We ran DFT-r2SCAN on neutral V_Al in wurtzite AlN (supercell size: 36 atoms, chemical potential limit: Al-rich) and found that its formation energy is 9.6 eV.
We ran DFT-PBE on neutral V_Co (site 1 of 2) in hexagonal Co₆MoTi (P6̄m2, no. 187) (24-atom supercell, referenced to the pure elements) and found that its formation energy is 1.9 eV.
When neutral Liᵢ in wurtzite CdS (P6₃mc, no. 186) (supercell size: 36 atoms, chemical potential limit: Cd-rich) is calculated with PET-OMat-S (machine-learned potential), the formation energy is -0.6 eV.
We ran DFT-PBE on neutral Si_Ni (site 3 of 3) in monoclinic Ni₃Co₄VSi₄ (Pm, no. 6) (24-atom supercell, referenced to the pure elements) (remark: doubtful: it includes the strain energy of another functional's geometry) and found that its formation energy is 0.6 eV.
We ran DFT-r2SCAN on a neutral In interstitial in In3GaAs2Sb2 (Pm) (32-atom cell, from the pure elements) (remark: doubtful: it includes the strain energy of another functional's geometry) and found that its formation energy is 1.5 eV.
We ran PW91 on neutral V_Sb (site 2 of 2) in monoclinic ordered InP₀.₆Sb₀.₄ (Cm, no. 8) (30-atom supercell, referenced to the pure elements) (remark: doubtful: it includes the strain energy of another functional's geometry) and found that its formation energy is 1.4 eV.
We ran DFT (LDA) on neutral Sb_As (site 1 of 4) in monoclinic Ga₃As₂Sb (Cm, no. 8) (36-atom supercell, referenced to the pure elements) (remark: doubtful: it includes the strain energy of another functional's geometry) and found that its formation energy is 0.4 eV.
We ran DFT-PBE on a neutral Si-on-Ge antisite (site 4 of 7) in SnGe7Si4 (P3m1) (48-atom cell, from the pure elements) and found that its formation energy is 0.0 eV.
We ran DFT-PBE on neutral In_Al (7-fold site) in orthorhombic ordered CuIn₀.₅Al₁.₅ (Fmm2, no. 42) (36-atom supercell, referenced to the pure elements) (remark: doubtful) and found that its formation energy is 0.4 eV.
We ran r2SCAN+rVV10 on neutral V_Se in hexagonal MoTaS₂Se₂ (P6̄m2, no. 187) (24-atom supercell, referenced to the pure elements) (remark: doubtful: it includes the strain energy of another functional's geometry) and found that its formation energy is 3.1 eV.
We ran PBE+D3(BJ) on neutral Seᵢ in orthorhombic NaSbSeTe (Pmn2₁, no. 31) (32-atom supercell, referenced to the pure elements) and found that its formation energy is 1.0 eV.
We ran DFT-PBEsol on neutral Liᵢ in cubic Cu₂O (Pn3̄m, no. 224) (supercell size: 24 atoms, chemical potential limit: O-rich) and found that its formation energy is 0.1 eV.
When neutral V_Zr in monoclinic ordered Hf₀.₅Zr₀.₅SeTe (P2/m, no. 10) (24-atom supercell, referenced to the pure elements) is calculated with PET-OMat-S (machine-learned potential) (remark: doubtful: it includes the strain energy of another functional's geometry), the formation energy is 4.9 eV.
When a neutral Se-on-Zn antisite (site 5 of 5) in CdZn5S4Se2 (P3m1) (36-atom cell, from the pure elements) is calculated with DFT-PBE, the formation energy is 3.4 eV.
When neutral Zn_Te in zinc-blende ZnTe (supercell size: 32 atoms, chemical potential limit: Te-rich) is calculated with DFT (LDA) (remark: doubtful: it includes the strain energy of another functional's geometry), the formation energy is 5.1 eV.
When neutral V_B (9-fold site) in orthorhombic FeTiB₂ (Pmn2₁, no. 31) (32-atom supercell, referenced to the pure elements) is calculated with DFT-PBE (remark: not the ground state), the formation energy is 2.3 eV.
We ran PET-OMAD-S (machine-learned potential) on neutral Hᵢ in trigonal Zr₂HfCN₂ (P3m1, no. 156) (24-atom supercell, referenced to the pure elements) and found that its formation energy is 1.1 eV.
We ran DFT-PBE on neutral V_O (next to 1 Sc, 1 Ta and 1 Y) in monoclinic Ta₂ScYO₈ (P2, no. 3) (24-atom supercell, referenced to the pure elements) and found that its formation energy is 6.7 eV.
We ran PET-MAD-S 1.6 (machine-learned potential) on a neutral C vacancy (next to 6 Ta) in Ta2NbC3 (P-3m1) (24-atom cell, from the pure elements) and found that its formation energy is 0.7 eV.
When neutral V_Co in tetragonal CoLiAs (P4/nmm, no. 129) (24-atom supercell, referenced to the pure elements) is calculated with SCAN (remark: doubtful: it includes the strain energy of another functional's geometry), the formation energy is 0.9 eV.
We ran PBE+D3(BJ) on neutral V_S (site 3 of 8) in triclinic Mo₂WNbS₈ (P1, no. 1) (24-atom supercell, referenced to the pure elements) (remark: doubtful: it relaxed to a cell whose proportions differ from the given one's by over 8%) and found that its formation energy is 3.6 eV.
When a neutral Ga-on-As antisite (next to 1 Ga and 3 In) in In4Ga3As7 (P1) (28-atom cell, from the pure elements) is calculated with DFT-PBE (remark: doubtful: it includes the strain energy of another functional's geometry), the formation energy is 1.9 eV.
When neutral Cuᵢ in InTlS₂-II (R3̄m, no. 166) (28-atom supercell, referenced to the pure elements) is calculated with DFT-PBE (remark: doubtful: it includes the strain energy of another functional's geometry), the formation energy is 1.8 eV.
When neutral Inᵢ in monoclinic InScSi₂O₇ (C2, no. 5) (33-atom supercell, referenced to the pure elements) is calculated with PET-OMat-S+D3(BJ) (machine-learned potential), the formation energy is 4.1 eV.
When a neutral N-on-C antisite (site 2 of 2) in Ti4C3N (R-3m) (32-atom cell, from the pure elements) is calculated with PET-OMat-S (machine-learned potential), the formation energy is -2.1 eV.
When neutral V_Pd in face-centered cubic Pd (27-atom supercell, referenced to the pure elements) is calculated with SevenNet-0 (machine-learned potential), the formation energy is 0.9 eV. Experiment gives Pd (Fm-3m) a vacancy formation energy of 1.85 eV (by positron annihilation).
When a neutral Te vacancy in WMoS3Te (P3m1) (24-atom cell, from the pure elements) is calculated with PBE+D3(BJ), the formation energy is 1.7 eV.
When a neutral Zr vacancy (site 1 of 2) in Zr3GeO8 (Cmmm) (24-atom cell, from the pure elements) is calculated with optB88-vdW (remark: doubtful: it includes the strain energy of another functional's geometry), the formation energy is 16.4 eV.
When a neutral Se vacancy (site 2 of 2) in Cd5S3Se2 (Cm) (30-atom cell, from the pure elements) is calculated with PBE+D3(BJ) (remark: doubtful: it includes the strain energy of another functional's geometry), the formation energy is 2.9 eV.
When neutral V_Cd (site 1 of 3) in trigonal ordered Cd₀.₇₅Zn₀.₂₅S (P3m1, no. 156) (32-atom supercell, referenced to the pure elements) is calculated with revPBE (remark: doubtful: it includes the strain energy of another functional's geometry), the formation energy is 3.4 eV.
We ran optB88-vdW on neutral V_Li in ferroelectric TaLiO₃ (R3c, no. 161) (40-atom supercell, referenced to the pure elements) (remark: doubtful: it includes the strain energy of another functional's geometry) and found that its formation energy is 5.3 eV.
We ran DFT-PBEsol on a neutral N vacancy in Cu4BN2Cl (P4/mmm) (32-atom cell, from the pure elements) (remark: doubtful) and found that its formation energy is 2.2 eV.